formula; symmetry; case; theory; remark; average volume per atom [A^3/atom]; measured
Al3 Cu1 Ni1 Pt1; Amm2, No. 38; -; SG4; -; 13.3; -
Sb1 Te1 Y2; C2/m, No. 12; -; PET-OMAD-S (machine-learned potential); -; 28.2; -
Au1 Zn1; P4/nmm, No. 129; -; HSEsol; -; 15.7; Au1 Zn1 (Pm-3m): volume 16.23 Å³/atom (diffraction)
Mg3 N1 Sb1; Pm-3m, No. 221; at p = 15 GPa; DFT-LDA; -; 13.9; -
Ni3 Ta1; Fmmm, No. 69; -; HISS; -; 11.8; Ni3 Ta1 (Pmmn): volume 12.22 Å³/atom (diffraction)
Fe1 Nb1 O6 Pb2; Fm-3m, No. 225; -; revTPSS; not the ground state; 12.9; -
Ga2 P1 Sb1; Cm, No. 8; -; HSE06 hybrid DFT; -; 24.3; -
Se1 Te2 Zn3; P6₃mc, No. 186; -; r2SCAN+D4; -; 26.3; -